Simulation summary

Crystal & Symmetry & Case & Theory & Remark & Result & expt. \\
\hline
Ru4IrCoSi2 & P-4m2 & - & r2SCAN & doubtful & volume 13.3 Å³/atom & - \\
COS & R3m & at 6 GPa & optPBE-vdW & - & calculated smallest direct gap 4.046 eV & - \\
wurtzite-stannite Cu2CdGeS4 & Pmn21 & - & r2SCAN & - & hole mass (harmonic mean over directions) 0.480 m_e & - \\
NiPt2 & Immm, no. 71 & opposite spins on successive (110) layers & r2SCAN & - & largest spin moment on one atom 0.911 μB; energy relative to the ferromagnetic start 72.58 meV per Ni atom & - \\
C5BCl2MnO5 & Fdd2, no. 43 & at 3 GPa & HSE06+D3 & - & calculated smallest direct gap 4.979 eV & - \\
VInAgF6 & F-43m, no. 216 & - & r2SCAN & - & net moment 0.11 μB/atom & - \\
double perovskite Sr2AlTaO6 & Fm-3m & - & r2SCAN & doubtful: two programs disagree under PBEsol & extinction coefficient at 193 nm 0.827 & - \\
In5Ni2Zr & I4/mmm, no. 139 & biaxially strained by +1.5% in the (001) plane & LDA & - & density of states within about 0.2 eV of the Fermi level 0.380 states/eV per atom & - \\
Na2ZnSnSe4 & I-42m & I-42m order with 100% unlike pairs & PBEsol & - & volume 23.4 Å³/atom & - \\
MnO2 & Pnnm, no. 58 & biaxially strained by +1% in the (001) plane & PET-OMat-S (machine-learned potential) & - & volume 9.9 Å³/atom & unstrained MnO2 (P42/mnm): volume = 9.30 Å³/atom (diffraction) \\
Cu3Au-type Mn3Ge & - & biaxially strained by +0.8% in the (111) plane & GAM & - & net moment 2.79 μB/atom & unstrained Mn3Ge (D0_22, I4/mmm): saturation moment per atom = 0.23 μB (298 K, composition Mn3.4Ge) \\
NbTi2ZrN4 & R3m, no. 160 & - & r2SCAN & - & volume 10.5 Å³/atom & - \\
Al2PtCo3Ir2 & Pmmm, no. 47 & - & r2SCAN & - & calculated band gap 0.00 eV & - \\
GaCoMg & P4/nmm, no. 129 & - & PBEsol & - & lowest optical phonon at the zone centre (negative if imaginary) 124.5 cm⁻¹ & - \\
RuTi2O6 & P312 & +1.5% biaxial strain in the (0001) plane & PBEsol & - & net moment 0.22 μB/atom & - \\
RhCo2Ni2Al5 & P4/mmm & - & MACE-MPA-0 (machine-learned potential) & - & lowest optical phonon at the zone centre (negative if imaginary) 87.03 cm⁻¹ & - \\
ordered Si1.5Ge0.5C & Cmc2_1, no. 36 & - & LDA & - & calculated smallest direct gap 1.360 eV & - \\
K3SeF & Pm-3m, no. 221 & same cell size and shape as K3TeF & PET-OMat-S (machine-learned potential) & - & shear modulus (Hill average) 10.42 GPa; Young's modulus (Hill average) 25.34 GPa; elastic constant C11 32.69 GPa; elastic constant C12 5.97 GPa; elastic constant C44 8.81 GPa; Poisson's ratio (Hill average) 0.216 & - \\
GaPt6Pd2 & Imm2, no. 44 & - & vdW-DF-cx & - & density of states within about 0.2 eV of the Fermi level 1.022 states/eV per atom & - \\
In5Te6 & C2/m, no. 12 & -4.5% (010) biaxial strain, out-of-plane dimension fixed & PBEsol & - & calculated band gap 0.00 eV & - \\
PbTlI2Br & Pmmm, no. 47 & - & LDA & - & mean electron mass 0.59 m_e & - \\
ordered K2CuAs0.5Sb0.5 & Amm2, no. 38 & [100] axis strained uniaxially by -1% & HSE06 & - & calculated band gap 1.75 eV & - \\
NpSi & P2_1/m, no. 11 & biaxially strained by +1.5% in the (100) plane & PBEsol & - & net moment 0.00 μB/atom & - \\
Ca2LiGe3Al4 & P-4m2 & - & MACE-MPA-0 (machine-learned potential) & - & bulk modulus 48 GPa & - \\
ordered Ta0.125Nb0.875 & I4/mmm, no. 139 & - & GFN1-xTB (tight binding) & - & bulk modulus 112 GPa & - \\
Zn4BeMgS6 & Cm, no. 8 & [100] axis strained uniaxially by -1% & PBEsol & - & mean electron mass 0.22 m_e & - \\
Fe2Ni3Co & P3m1, no. 156 & - & MACE-MPA-0 (machine-learned potential) & - & elastic constant C44 65.83 GPa; Poisson's ratio (Hill average) 0.314; longitudinal speed of sound in a polycrystal 5.748 km/s; transverse speed of sound in a polycrystal 2.993 km/s; elastic Debye temperature 443.2 K & - \\
F & Cmce, no. 64 & at 6 GPa & HSE06+D3 & - & calculated band gap 6.20 eV & - \\
VSnS2Se2 & Pm & - & r²SCAN+rVV10 & - & density of states within about 0.2 eV of the Fermi level 0.437 states/eV per atom; spin polarisation near the Fermi level 66.10 %; largest spin moment on one atom 1.211 μB & - \\
C4Br4S3 & P-1, no. 2 & at 2 GPa & rVV10 & - & mean electron mass 1.33 m_e & - \\
Ti3Ru & Immm & - & r2SCAN & - & density of states within about 0.2 eV of the Fermi level 1.001 states/eV per atom; mean Fermi velocity 2.722 10⁵ m/s & - \\
natrochalcite-type RbH3Cu2S2O10 & - & same cell size and shape as KH3Cu2S2O10 & r2SCAN & - & largest spin moment on one atom 0.706 μB & - \\